When tetragonal ScRhPt2 (P4/mmm) is calculated with PET-MAD-S 1.6 (machine-learned potential), the volume is 15.4 Å³/atom.

We ran PBEsol on LiC2O2 (C2/m) (-1% biaxial strain in the (010) plane) and found that its volume is 10.9 Å³/atom.

When unstrained SiC (27-layer polytype, R3m) is measured, the volume is 10.34 Å³/atom (diffraction). We ran Tersoff (force field) on 27R-SiC (under uniaxial strain of +2% in the [0001] direction) and found that its volume is 10.5 Å³/atom.

We ran PBEsol on cubic ZrRu2Sn (Fm-3m) and found that its volume is 16.4 Å³/atom.